Computed values

| crystal | symmetry | system | method | remark | result | measured |
|---|---|---|---|---|---|---|
| Suzuki phase Na6CdCl8 | - | - | PBEsol+D3(BJ) | - | shear modulus (VRH average) 14.78 GPa; Young's modulus (Voigt–Reuss–Hill average) 37.19 GPa; elastic tensor component C11 58.53 GPa; elastic tensor component C12 9.24 GPa; elastic tensor component C44 10.36 GPa; Poisson's ratio from the Hill-averaged bulk and shear moduli 0.259 | - |
| alpha-germanium(II) sulfide | - | 2D slab, layer number N = 1 | DFT-LDA | doubtful | harmonic average of the effective mass of holes over crystal directions 0.735 m0 | - |
| tetragonal tungsten silicide | I4/mmm | - | DFT-LDA | - | length of lattice vector a 3.187 Å; c-axis length 7.779 Å; crystal density 10.09 g/cm^3; nearest-neighbor distance averaged over all atoms 2.581 Å; minimum distance between any two atoms 2.573 Å | a = 3.21, c = 7.829 Å (tetragonal), density = 9.87 g/cm³ (tetragonal, theoretical density) |
| trilithium antimonide | Fm-3m | neutral Li vacancy (next to 4 Li and 4 Sb), 32-atom host supercell, Li-rich regime | DFT (PBE) | - | formation energy 1.04 eV | - |
| TiVO4 | P-421m | - | DFT (PBEsol) | - | atomic volume 10.0 Å^3/atom | - |
| Cd7S5Te2 | R3m | neutral S vacancy (site 2 of 5), 42-atom cell, from the pure elements | DFT-LDA | - | formation energy 2.79 eV | - |
| manganese thiophosphate | C2/m | Mn-site Ge, substituted fraction x = 1/6 | rev-vdW-DF2 | - | total magnetic moment per cell 5.001 μ_B; largest local magnetic moment (spin contribution) 4.173 μ_B | - |
| TiNbO4(100) surface | I-4m2 | d_slab = 7.8 Å | BLYP | - | work function Φ 3.44 eV | - |
| Sc5InN6 | C2/m | - | DFT (PBEsol) | - | formation energy per atom -1.70 eV/atom | - |
| AlCo | P4/mmm | - | optB88-vdW | - | Debye temperature Θ_D from the average sound velocity 609.9 K | AlCo (Pm-3m): Debye temperature = 630 K (calorimetric, adiabatic low-temperature calorimetry) |
| Fe3Cu | Pm-3m | - | DFT (r2SCAN) | - | total magnetic moment per atom 2.00 μB per atom | - |
| vacancy-ordered double perovskite cesium hexachlorostannate(IV) | - | (111) facet, d_slab = 6.2 Å | DFT (r2SCAN) | - | ionization potential (IP) 7.13 eV | - |
| LuYPCl(11-20) surface | R3m | d_slab = 3.9 Å | PET-OMAD-S (machine-learned potential) | - | surface energy σ 0.95 J m⁻² | - |
| Cd6Mg5HgS6Te6 | P31m | - | r2SCAN+D4 | doubtful: it includes the strain energy of another functional's geometry | ΔE_mix vs. P3m1 CdHgSTe and P3m1 CdMgSTe 14.98 meV per atom | - |
| Mg2CdHgTe4(010) surface | Cm | d_slab = 4.7 Å | PET-OMat-S (machine-learned potential) | - | surface energy σ 0.19 J m⁻² | - |
| ordered Sn0.5Si0.5O2(010) surface | Cmmm | d_slab = 6.4 Å | PW91 | - | ionization potential (IP) 7.52 eV | - |